moschelite (mercurous iodide) / rev-vdW-DF2 / volume 35.4 Å^3/atom [observed: volume 34.92 Å³/atom (150 K, diffraction)]
BaSb2O6 (P-31m) / PBEsol+D3(BJ) / computed energy gap 2.75 eV
GeSn5O6 (Cm) / MACE-MPA-0 (machine-learned potential) (remark: without LO-TO splitting) / highest phonon wavenumber at q = 0 (without LO–TO splitting) 429 cm⁻¹
Mg2PCl (P-6m2) / PBEsol / computed lowest direct bandgap 1.154 eV
CeBa2NbO6 (P4/mmm) / PBE / magnetization M 0.03 μB/atom
empressite (AgTe), (001) plane strained biaxially by -2.4% / PBE / electron band mass 0.16 m_0
Tl2PbSnI6 (P4/mmm) / PET-MAD-S 1.6 (machine-learned potential) / E_form -0.71 eV per atom
WRhCd2 (Fm-3m) / PBE / electronic density of states near the Fermi level (within about 0.2 eV) 2.010 states/eV per atom / average Fermi velocity 1.491 10⁵ m/s
W2Mo2Se3Te5 (P3m1) / GLLB-SC / electron band mass 0.44 m_0
ordered CuS0.5Se0.5 (P-6m2), at 6 GPa / MACE-MPA-0 (machine-learned potential) / volume 17.6 Å^3/atom
VSSe (P3m1) / PBE+D3(BJ) / electronic density of states near the Fermi level (within about 0.4 eV) 0.504 states/eV per atom / spin polarisation in the vicinity of the Fermi level -14.82 % / largest local spin magnetic moment μ_spin 0.774 μ_B
lithium hydroxide (LiOH) (P4/nmm), (001) plane strained biaxially by +1% / PBE+D3(BJ) / hole eff. mass (directional harmonic avg.) 1.801 m_0 / E(ε) − E(0) 0.247 meV/atom / avg. in-plane stress (+ = tension) 0.758 GPa